Calculated properties

Q: What does r2SCAN+D3(BJ) give for W3MoS4Te4 (space group Pm)?
A: The unit cell dimension a is 5.907 Å, the b-axis lattice constant is 3.338 Å and the lattice parameter c is 13.55 Å.

Q: What does GGA-PBEsol give for Br incorporated on the Cl sublattice (Br_{Cl}) in B1 sodium chloride (1 of 27 replaced)?
A: The unit cell dimension a is 5.623 Å, the average nearest-neighbor distance at the 6-coordinate dopant site is 2.882 Å and the relative change in mean atomic volume is 0.710 %.

Q: What does GGA-PBE give for N substituting for C (site 4 of 4) in ZrSi5C6 (space group R3) (16.7% N)?
A: The unit cell dimension a is 5.565 Å, the lattice parameter c is 15.16 Å, the average nearest-neighbor distance at the 4-coordinate dopant site is 2.041 Å and the relative change in mean atomic volume is -0.340 %.

Task: estimate the r2SCAN meta-GGA result for HZO (space group I-4m2).
Answer: unit cell dimension a 3.996 Å, lattice parameter c 10.60 Å, calculated density 6.550 g cm⁻³, mean NN distance 2.062 Å and average distance d_avg from Zr to the 6 nearest atoms 2.099 Å

Task: estimate the PBE+D3(BJ) result for In incorporated on the Ga sublattice (In_{Ga}) (site 1 of 4) in Ga4TeSe2S (space group P3m1) (1 of 16 replaced).
Answer: unit cell dimension a 3.835 Å, lattice parameter c 15.99 Å, average nearest-neighbor distance at the 4-coordinate dopant site 2.707 Å and relative change in mean atomic volume 1.045 %

Q: What does PBE+D3(BJ) give for Br incorporated on the S sublattice (Br_{S}) in BiSbSTe2 (space group R3m) (1 of 7 replaced)?
A: The unit cell dimension a is 4.255 Å, the lattice parameter c is 28.59 Å, the average nearest-neighbor distance at the 6-coordinate dopant site is 3.134 Å and the relative change in mean atomic volume is 1.465 %.

Task: estimate the GGA-PBEsol result for CsMnSb (space group P4/nmm).
Answer: unit cell dimension a 4.575 Å and lattice parameter c 9.096 Å
Experimentally, it has a = 4.762 Å (powder, 10 K, neutron diffraction).

Q: What does GGA-PBE give for B incorporated on the C sublattice (B_{C}) in TiNbC2 (space group R-3m) (1 of 14 replaced)?
A: The unit cell dimension a is 3.132 Å, the lattice parameter c is 15.28 Å, the average nearest-neighbor distance at the 6-coordinate dopant site is 2.243 Å and the relative change in mean atomic volume is 0.664 %.

Task: estimate the GGA-PBE result for Bi incorporated on the As sublattice (Bi_{As}) (site 2 of 2) in Ga2SbAs (space group Pmm2) (1 of 6 replaced).
Answer: unit cell dimension a 4.277 Å, b-axis lattice constant 12.83 Å, lattice parameter c 6.026 Å, average nearest-neighbor distance at the 4-coordinate dopant site 2.742 Å and relative change in mean atomic volume 2.841 %

Q: What does GGA-PBEsol give for InAl3O6 (space group Cm)?
A: The unit cell dimension a is 12.24 Å, the b-axis lattice constant is 3.047 Å, the lattice parameter c is 5.826 Å and the angle β between the conventional lattice vectors a and c is 103.0 deg.

Task: estimate the GGA-PBEsol result for a (001)-oriented film of tantalum carbide (slab thickness of about 11 Å).
Answer: unit cell dimension a 3.142 Å, mean NN distance 2.170 Å and z_max − z_min of the atomic positions 9.021 Å

Task: estimate the GGA-PBE result for TiIrO4 (space group Cmmm).
Answer: unit cell dimension a 6.480 Å, b-axis lattice constant 6.529 Å, lattice parameter c 3.086 Å, calculated density 7.734 g cm⁻³, mean NN distance 1.989 Å and minimum interatomic distance 1.984 Å

Task: estimate the GGA-PBEsol result for Ti3PtSi4 (space group Pm).
Answer: unit cell dimension a 4.922 Å, b-axis lattice constant 3.716 Å and lattice parameter c 6.332 Å

Task: estimate the r2SCAN meta-GGA result for CSn7 (space group P-43m).
Answer: unit cell dimension a 6.196 Å, calculated density 5.886 g cm⁻³, mean NN distance 2.507 Å and average distance d_avg from C to the 4 nearest atoms 2.316 Å

Q: What does PBE+D3(BJ) give for In incorporated on the Mg sublattice (In_{Mg}) in MgZnCl4 (space group C2/m) (at +1.6% equibiaxial strain parallel to the (100) plane ({0001} in the hexagonal setting), 1 of every 6 replaced)?
A: The unit cell dimension a is 11.90 Å, the b-axis lattice constant is 3.647 Å, the lattice parameter c is 6.310 Å, the average nearest-neighbor distance at the 6-coordinate dopant site is 2.727 Å and the relative change in mean atomic volume is 0.808 %.

Task: estimate the GGA-PBE result for Al3Ga2N5 (space group R-3m).
Answer: unit cell dimension a 2.935 Å and lattice parameter c 36.01 Å

Q: What does DFT-LDA give for Cd substituting for Ga in In2GaAlAs4 (space group Pmm2) (1 in 4)?
A: The unit cell dimension a is 4.126 Å, the b-axis lattice constant is 8.248 Å, the lattice parameter c is 5.846 Å and the relative change in mean atomic volume is 0.913 %.

Q: What does PBE+D3(BJ) give for Hf2P3I3 (space group Pm)?
A: The unit cell dimension a is 5.791 Å, the b-axis lattice constant is 3.794 Å, the lattice parameter c is 9.131 Å, the calculated density is 6.928 g cm⁻³, the mean NN distance is 2.622 Å and the angle β between the conventional lattice vectors a and c is 97.03 deg.

Task: estimate the PBE+D3(BJ) result for Sc incorporated on the Nb sublattice (Sc_{Nb}) in NbMoS4 (space group P-6m2) (1 of 4 replaced).
Answer: unit cell dimension a 3.249 Å, lattice parameter c 11.97 Å, average nearest-neighbor distance at the 6-coordinate dopant site 2.508 Å and relative change in mean atomic volume 1.651 %

Q: What does GGA-PBEsol give for chalcopyrite lithium gallium telluride?
A: The unit cell dimension a is 6.332 Å, the lattice parameter c is 11.75 Å, the calculated density is 4.678 g cm⁻³, the mean NN distance is 2.651 Å and the average distance d_avg from Li to the 4 nearest atoms is 2.734 Å.
When it is measured, a = 6.338, c = 11.701 Å (chalcopyrite, 300 K, powder XRD).

Q: What does GGA-PBE give for SnGe2Se2Te (space group P3m1)?
A: The unit cell dimension a is 4.147 Å and the lattice parameter c is 10.72 Å.

Task: estimate the GGA-PBE result for Bi incorporated on the W sublattice (Bi_{W}) in NbWCN (space group Pmm2) (doped with 12.5% bismuth).
Answer: unit cell dimension a 2.906 Å, b-axis lattice constant 2.986 Å, lattice parameter c 5.133 Å, average nearest-neighbor distance at the 6-coordinate dopant site 2.428 Å and relative change in mean atomic volume 3.095 %

Task: estimate the GGA-PBEsol result for Cs2IBr (space group I4/mmm) (biaxially strained by -0.8% in the (001) plane).
Answer: unit cell dimension a 6.165 Å and lattice parameter c 8.830 Å

Task: estimate the r2SCAN meta-GGA result for V substituting for Zr in HfZr3C4 (space group Pm-3m) (1 in 12).
Answer: unit cell dimension a 4.663 Å, average nearest-neighbor distance at the 6-coordinate dopant site 2.250 Å and relative change in mean atomic volume -1.984 %

Q: What does r2SCAN meta-GGA give for Ga incorporated on the Ge sublattice (Ga_{Ge}) (site 2 of 5) in WGeSi (space group Cm) (1 of 15 replaced)?
A: The unit cell dimension a is 7.997 Å, the b-axis lattice constant is 4.620 Å, the lattice parameter c is 12.22 Å, the average nearest-neighbor distance at the 10-coordinate dopant site is 2.676 Å and the relative change in mean atomic volume is -0.044 %.

Q: What does GGA-PBE give for In incorporated on the Pd sublattice (In_{Pd}) in LiPd2Cu (space group Fm-3m) (1 of 16 replaced)?
A: The unit cell dimension a is 6.034 Å, the average nearest-neighbor distance at the 8-coordinate dopant site is 2.704 Å and the relative change in mean atomic volume is 1.232 %.

Q: What does r2SCAN meta-GGA give for Zn substituting for Au in CaAu2Cd (space group Fm-3m) (1 in 16)?
A: The unit cell dimension a is 6.966 Å, the average nearest-neighbor distance at the 8-coordinate dopant site is 3.036 Å and the relative change in mean atomic volume is -0.069 %.

Q: What does GGA-PBE give for I substituting for Se (site 3 of 4) in MgZn4SSe4 (space group Cm) (1 in 12)?
A: The unit cell dimension a is 7.111 Å, the b-axis lattice constant is 4.102 Å, the lattice parameter c is 16.87 Å, the average nearest-neighbor distance at the 4-coordinate dopant site is 2.907 Å and the relative change in mean atomic volume is 3.602 %.

Task: estimate the GGA-PBE result for O incorporated on the N sublattice (O_{N}) in In2NP (space group P3m1) (1 of 9 replaced).
Answer: unit cell dimension a 3.913 Å, lattice parameter c 6.393 Å, average nearest-neighbor distance at the 4-coordinate dopant site 2.405 Å and relative change in mean atomic volume 0.991 %

Q: What does GGA-PBEsol give for ScTaGe4 (space group F222)?
A: The unit cell dimension a is 5.101 Å, the b-axis lattice constant is 8.701 Å, the lattice parameter c is 8.944 Å, the calculated density is 8.641 g cm⁻³, the mean NN distance is 2.667 Å and the minimum interatomic distance is 2.660 Å.

Task: estimate the PBE+D3(BJ) result for SnSSe (space group P3m1).
Answer: unit cell dimension a 3.747 Å, lattice parameter c 11.82 Å, calculated density 5.305 g cm⁻³, mean NN distance 2.638 Å and average spacing between neighboring layers 5.912 Å

Task: estimate the GGA-PBE result for Cl incorporated on the S sublattice (Cl_{S}) (site 4 of 4) in CdZn2S3 (space group R3) (1 of 12 replaced).
Answer: unit cell dimension a 6.950 Å, lattice parameter c 19.66 Å, average nearest-neighbor distance at the 4-coordinate dopant site 2.678 Å and relative change in mean atomic volume 3.397 %